Computed values

We ran GGA-PBEsol on ordered Mg0.75Zn0.25O (R-3m) and found that its mean electron effective mass is 0.33 m_e.
We ran r²SCAN on RhAsS (P213) and found that its static dielectric constant is 20.
We ran PET-OMat-S (machine-learned potential) on Nb5Mo (Cmmm) and found that its volume is 18 Å³/atom.
We ran GGA-PBEsol on Cs2P2SO5 (Imm2) and found that its volume is 23 Å³/atom.
When Heusler MnCo2Ti (Fm-3m) is calculated with PET-OMat-S (machine-learned potential) (remark: without LO-TO splitting), the highest zone-center phonon frequency is 253 cm-1.
We ran MACE-MPA-0+D3(BJ) (machine-learned potential) on In2Ga2AlAs2P3 (Cm) and found that its shear modulus (Hill average) is 34.96 GPa, its Young's modulus (Hill average) is 91.28 GPa, its highest zone-centre vibration of the computed cell is 420.1 cm⁻¹, its energy of mixing from In2Ga2AlP5 and In2Ga2AlAs5 in the Imm2 structure is -5.397 meV/atom, its Poisson's ratio (Hill average) is 0.305 and its Vickers hardness (empirical estimate) is 5.279 GPa.
We ran LDA on AlBiO3 (C2/m) (+2% biaxial strain in the (001) plane) and found that its calculated smallest direct gap is 3.154 eV.
When Li2Ca2AsP (P-4m2) is calculated with PET-OMat-S (machine-learned potential), the elastic constant C44 is 12.04 GPa, the highest zone-centre vibration of the computed cell is 338.5 cm⁻¹, the Poisson's ratio (Hill average) is 0.291, the longitudinal speed of sound in a polycrystal is 5.135 km/s, the transverse speed of sound in a polycrystal is 2.787 km/s and the elastic Debye temperature is 322.3 K.
We ran HISS on tungsten(VI) oxide (P21/c) and found that its volume is 14 Å³/atom. Experimentally, WO3 (P4/nmm) has a volume of 13.83 Å³/atom (diffraction).
When Ca2Cu3 (P-3m1) is calculated with HSE, the volume is 25 Å³/atom.
We ran GGA-PBEsol on Mg2Zn2SnGeO8 (C2/m) and found that its formation energy is -2.0 eV/atom.
We ran BLYP on ZrTaMoSi6 (P2) and found that its calculated band gap is 0.0 eV.
When FeCo2Sb (I4/mmm) ((001)-plane biaxial strain: -1.5%, cell clamped out of plane) is calculated with GGA-PBEsol, the calculated band gap is 0.0 eV.
When stannite-type copper manganese tin selenide (biaxially strained by -1% in the (001) plane) is calculated with N12, the volume is 23 Å³/atom.
When Cs4OI2 (I4/mmm) is calculated with GGA-PBEsol, the volume is 46 Å³/atom.
When LiInAs (P-3m1) is calculated with GGA-PBEsol, the formation energy is -0.4 eV/atom.